First-principles data

Task: estimate the GGA-PBEsol result for CSi$_{2}$ (#156).
Answer: unit-cell parameter a 3.176 Å, lattice constant c 8.671 Å, ρ$_{calc}$ 2.989 g/cm3, mean nearest-neighbor separation 1.964 Å and minimum interatomic distance 1.889 Å

Task: estimate the r²SCAN+D3(BJ) result for beta-HfNI.
Answer: unit-cell parameter a 3.679 Å and lattice constant c 31.48 Å
When HfNI (R-3m) is measured, a = 3.689, c = 31.329 Å (single crystal, single-crystal X-ray diffraction).